Computed values

GGA-PBEsol run on wurtzite InN (space group P63mc), P = 3 GPa finished: shear modulus (Hill average) = 52.78 GPa, Young's modulus (Hill average) = 141.6 GPa, elastic constant C11 = 226.2 GPa, elastic constant C12 = 121.5 GPa, elastic constant C13 = 102.5 GPa, elastic constant C33 = 233.9 GPa [measured: InN (P63mc): C11 225 GPa (film, grazing-incidence inelastic x-ray scattering), C13 108 GPa (film, grazing-incidence inelastic x-ray scattering), C33 265 GPa (film, grazing-incidence inelastic x-ray scattering); InN (P63mc) at ambient pressure: C12 104 GPa (298 K)]
PET-OMAD-S (machine-learned potential) run on tetragonal ordered Zn0.5Cd0.5Te (space group P-4m2) finished: shear modulus (Hill average) = 18.10 GPa, Young's modulus (Hill average) = 47.55 GPa, highest zone-centre vibration of the computed cell = 173.5 cm⁻¹, energy of mixing from CdTe and ZnTe in the F-43m structure = 10.37 meV/atom, Poisson's ratio (Hill average) = 0.313, longitudinal speed of sound in a polycrystal = 3.390 km/s
PET-OMAD-S (machine-learned potential) run on cubic ordered Hf0.25Ti0.75C (space group Pm-3m) finished: shear modulus (Hill average) = 145.5 GPa, Young's modulus (Hill average) = 357.6 GPa, highest zone-centre vibration of the computed cell = 658.4 cm⁻¹, energy of mixing from TiC and HfC in the Fm-3m structure = 54.97 meV/atom, Poisson's ratio (Hill average) = 0.229, longitudinal speed of sound in a polycrystal = 7.551 km/s
GGA-PBEsol run on diamond cubic Si finished: shear modulus (Hill average) = 61.60 GPa, Young's modulus (Hill average) = 151.6 GPa, elastic constant C11 = 156.4 GPa, elastic constant C12 = 62.40 GPa, elastic constant C44 = 73.82 GPa [measured: shear modulus 64 GPa (300 K), Young's modulus 179 GPa (single crystal, 298 K, whisker), C11 165.6 GPa (298 K), C12 63.9 GPa (diamond cubic, single crystal, 300 K, picosecond acoustics phonon imaging), C44 79.6 GPa (single crystal, 298 K, adiabatic)]
MACE-MPA-0 (machine-learned potential) run on B2AlP2As (space group P3m1) (remark: doubtful: it relaxed to a cell whose proportions differ from the given one's by over 8%) finished: shear modulus (Hill average) = 30.74 GPa, Young's modulus (Hill average) = 82.94 GPa, elastic constant C11 = 151.7 GPa, elastic constant C12 = 53.08 GPa, elastic constant C13 = 75.46 GPa, elastic constant C33 = 114.1 GPa
SevenNet-l3i5 (machine-learned potential) run on rhombohedral WMoC (space group R3m) finished: shear modulus (Hill average) = 76.87 GPa, Young's modulus (Hill average) = 208.3 GPa, elastic constant C11 = 325.8 GPa, elastic constant C12 = 180.3 GPa, elastic constant C13 = 193.2 GPa, elastic constant C33 = 380.6 GPa
PET-OMAD-S (machine-learned potential) run on NaCl-type RbBr finished: shear modulus (Hill average) = 6.79 GPa, Young's modulus (Hill average) = 17.24 GPa, elastic constant C11 = 31.12 GPa, elastic constant C12 = 3.10 GPa, elastic constant C44 = 3.99 GPa, highest zone-centre vibration of the computed cell = 85.78 cm⁻¹ [measured: shear modulus 6.5 GPa (polycrystal, 298 K), Young's modulus 16.71 GPa (NaCl structure, polycrystal, 298 K, Voigt-Reuss-Hill average of single-crystal constants, from single-crystal elastic constants), C11 31.52 GPa (cubic, single crystal, 300 K), C12 4.672 GPa (NaCl type, single crystal, 298 K), C44 3.8 GPa (295 K)]
PET-OMAD-S (machine-learned potential) run on zircon-type YVO4 finished: shear modulus (Hill average) = 49.47 GPa, Young's modulus (Hill average) = 132.1 GPa, elastic constant C11 = 238.7 GPa, elastic constant C12 = 49.81 GPa, elastic constant C13 = 83.83 GPa, elastic constant C33 = 306.4 GPa [measured: Young's modulus 133 GPa, C11 244.5 GPa (zircon, 300 K, ultrasonic), C12 48.9 GPa, C13 81.2 GPa, C33 313.7 GPa (zircon, 300 K, ultrasonic)]
GGA-PBEsol run on ε-FeSi (space group P213), P = 16 GPa finished: shear modulus (Hill average) = 182.3 GPa, Young's modulus (Hill average) = 458.1 GPa, elastic constant C11 = 542.0 GPa, elastic constant C12 = 198.7 GPa, elastic constant C44 = 189.8 GPa, Poisson's ratio (Hill average) = 0.256 [measured: FeSi (P213) at ambient pressure: shear modulus 116.5 GPa (ultrasonic interferometry with synchrotron X-rays), Young's modulus 310 GPa, C11 346.3 GPa (single crystal, 6.5 K, ultrasonic pulse-echo), C12 112.9 GPa (single crystal, 292.8 K, ultrasonic pulse-echo), C44 125.2 GPa (single crystal, 300 K)]
PET-OMat-S (machine-learned potential) run on tetragonal MoGeSi (space group P4/nmm) finished: shear modulus (Hill average) = 132.5 GPa, Young's modulus (Hill average) = 314.3 GPa, elastic constant C11 = 319.3 GPa, elastic constant C12 = 117.1 GPa, elastic constant C13 = 79.18 GPa, elastic constant C33 = 315.2 GPa
LDA run on rock salt PbTe (space group Fm-3m) finished: shear modulus (Hill average) = 29.73 GPa, Young's modulus (Hill average) = 74.23 GPa, elastic constant C11 = 138.5 GPa, elastic constant C12 = 4.45 GPa, elastic constant C44 = 16.03 GPa [measured: shear modulus 21.1 GPa (300 K, from measured sound speeds, ultrasonic pulse-echo), Young's modulus 56 GPa (cubic, polycrystal, 293 K), C11 108 GPa (NaCl structure, single crystal, 298 K, ultrasonic), C12 7.7 GPa (altaite, 298 K), C44 13.43 GPa (altaite, 298 K)]
GGA-PBEsol run on rhombohedral TiSiC2 (space group R3m), +1.5% isotropic strain within the (0001) plane finished: shear modulus (Hill average) = 70.96 GPa, Young's modulus (Hill average) = 187.4 GPa, elastic constant C11 = 322.1 GPa, elastic constant C12 = 95.78 GPa, elastic constant C13 = 96.05 GPa
GGA-PBEsol run on sphalerite ZnTe finished: shear modulus (Hill average) = 24.19 GPa, Young's modulus (Hill average) = 62.61 GPa, energy relative to the wurtzite structure = -5.18 meV/atom, Poisson's ratio (Hill average) = 0.294, longitudinal speed of sound in a polycrystal = 3.803 km/s, transverse speed of sound in a polycrystal = 2.054 km/s [measured: shear modulus 23.4 GPa, Young's modulus 61.1 GPa, Poisson's ratio 0.3, longitudinal speed of sound 3.8 km/s (298 K)]
SevenNet-0 (machine-learned potential) run on W2CoNi (space group Pmmm) finished: shear modulus (Hill average) = 34.07 GPa, Young's modulus (Hill average) = 97.84 GPa, Poisson's ratio (Hill average) = 0.436, longitudinal speed of sound in a polycrystal = 4.444 km/s, transverse speed of sound in a polycrystal = 1.500 km/s, elastic Debye temperature = 214.4 K
GGA-PBEsol run on rhombohedral AlScIn2N4 (space group R3m) finished: shear modulus (Hill average) = 118.2 GPa, Young's modulus (Hill average) = 297.2 GPa, elastic constant C11 = 377.9 GPa, elastic constant C12 = 133.4 GPa, elastic constant C13 = 100.2 GPa
PET-OMAD-S (machine-learned potential) run on ScNi2In (space group Fm-3m) finished: shear modulus (Hill average) = 50.60 GPa, Young's modulus (Hill average) = 134.1 GPa, elastic constant C11 = 165.7 GPa, elastic constant C12 = 109.1 GPa, elastic constant C44 = 74.66 GPa, Poisson's ratio (Hill average) = 0.325